Compound & Symmetry & Method & Mean atomic volume [Å^3/atom] & experimental value \\
\hline
PdGa$_{2}$S$_{4}$ & #12 & DFT-LDA & 20 & - \\
NaYO$_{2}$ & #141 & DFT (PBEsol) & 13 & NaYO2 (C2/c): volume = 13.62 Å³/atom (diffraction) \\